Simulation summary

## trigonal Mg2Cd2S3Se in P3m1
PBEsol+D3 results
calculated smallest direct gap: 1.405 eV

## N2S3O2 in C2/c, at 6 GPa
RS-DDH results
calculated smallest direct gap: 2.090 eV

## vacancy-ordered double perovskite Cs2SnBr6
PBEsol+D3(BJ)-ATM results
calculated smallest direct gap: 1.049 eV

## MgZnO2 in Pmmn, -0.75% biaxial strain in the (100) plane
B1WC results
calculated smallest direct gap: 4.597 eV
measured: MgZnO2 (alloy, P63mc): band gap 4.5 eV (film)

## orthorhombic Mg2Zn2STe3 in Pmm2, +3% uniaxial strain along [100], other dimensions held
HSE06 results
calculated smallest direct gap: 2.145 eV

## trigonal Hf3Ti2SSe9 in P3m1
HSE06 results
calculated smallest direct gap: 0.814 eV

## trigonal In3Ga5Se5S3 in P3m1, +1.5% biaxial strain in the (0001) plane
HSE06+D3(BJ) results
calculated smallest direct gap: 1.301 eV
energy relative to the unstrained cell: 3.881 meV/atom
mean in-plane stress, positive in tension: 1.675 GPa

## rhombohedral Sr2SSe in R-3m
HISS+SOC results
calculated smallest direct gap: 4.011 eV

## triclinic ZnCdSn2P3Sb in P1
HSE06 results
calculated smallest direct gap: 0.914 eV
hole mass (harmonic mean over directions): 0.153 m_e

## CaMgSi2N4 in I-4
PBEsol results
calculated smallest direct gap: 3.928 eV

## tetragonal Ga2Al3N5 in I4/mmm, +3.6% shear strain between [110] and [001]
HSE06 results
calculated smallest direct gap: 4.086 eV
measured: Al0.6Ga0.4N (alloy, wurtzite, P63mc): band gap 4.72 eV (film, 295 K, optical transmission)

## tetragonal KNaHgTe2 in I-4m2
LDA results
remark: doubtful: the gap is so narrow that the bands may be crossed or inverted
calculated smallest direct gap: 0.081 eV

## tetragonal KCsLi2S2 in P4mm
HSE06 results
calculated smallest direct gap: 3.575 eV

## tetragonal ScGaAl2N4 in P-42m, +1.5% biaxial strain in the (001) plane, other dimensions held
WC results
calculated smallest direct gap: 3.085 eV

## YAP (YAlO3), -2.4% biaxial strain in the (001) plane, other dimensions held
r2SCAN results
calculated smallest direct gap: 6.119 eV

## orthorhombic SeO2 in Fdd2
HSE06 results
calculated smallest direct gap: 4.934 eV

## B3 ZnO, +2.4% uniaxial strain along [001], other dimensions held
HSE06 results
calculated smallest direct gap: 2.305 eV
energy relative to the unstrained cell: 3.700 meV/atom
uniaxial stress, positive in tension: 4.114 GPa
measured: unstrained ZnO (zinc blende, F-43m): band gap 3.27 eV

## tetragonal Ba2HfS2Se2 in I4/mmm, -1.2% biaxial strain in the (001) plane
SG4 results
calculated smallest direct gap: 0.429 eV

## B2NP in P-4m2, -1.2% biaxial strain in the (110) plane
HSE06 results
calculated smallest direct gap: 2.156 eV

## half-Heusler ZrCoAs, -2.4% biaxial strain in the (001) plane
HSE06 results
calculated smallest direct gap: 2.775 eV
energy relative to the unstrained cell: 21.69 meV/atom
mean in-plane stress, positive in tension: -9.186 GPa

## tetragonal AgAlSiO4 in I-4
r2SCAN results
calculated smallest direct gap: 3.117 eV

## orthorhombic Cs2Pb2I2Cl3Br in Amm2, +3.6% shear strain between [100] and [001]
HSE06 results
calculated smallest direct gap: 2.384 eV
energy relative to the unstrained cell: 0.801 meV/atom
shear stress: 0.175 GPa

## rhombohedral Ga4Te2SeS in R3m
HSE06+D3 results
calculated smallest direct gap: 1.387 eV

## tetragonal BaLuO2Cl in P4mm
TASK results
calculated smallest direct gap: 5.374 eV

## HfSn4Se10 in P-3m1
rVV10 results
calculated smallest direct gap: 0.651 eV

## triclinic CuAgS4O10 in P-1
HSE06+D3(BJ) results
calculated smallest direct gap: 0.280 eV

## Cs3NaMoWO8 in P3m1, +0.5% biaxial strain in the (0001) plane
HSE06 results
calculated smallest direct gap: 6.247 eV

## orthorhombic NH4At in Imm2
HSE06 results
remark: doubtful: the pseudopotential, basis or grid may have caused an error
calculated smallest direct gap: 6.995 eV

## orthorhombic Rb3AuI4 in Cmmm
TASK results
calculated smallest direct gap: 4.027 eV

## rhombohedral MgSiF6 in R-3
HSE03 results
calculated smallest direct gap: 9.830 eV
shear modulus (Hill average): 39.52 GPa
Young's modulus (Hill average): 80.19 GPa
elastic constant C11: 72.95 GPa
elastic constant C12: -24.07 GPa
elastic constant C13: 18.99 GPa

## tetragonal YBi2O4Br in P4/mmm
PBE0-1/3+SOC results
calculated smallest direct gap: 3.909 eV

## cubic MgZn3O4 in P-43m, -1.5% uniaxial strain along [001]
r²SCAN+D3(BJ) results
calculated smallest direct gap: 1.794 eV
measured: Mg0.25Zn0.75O (alloy, wurtzite, P63mc): band gap 3.8 eV (film, 300 K, optical absorption)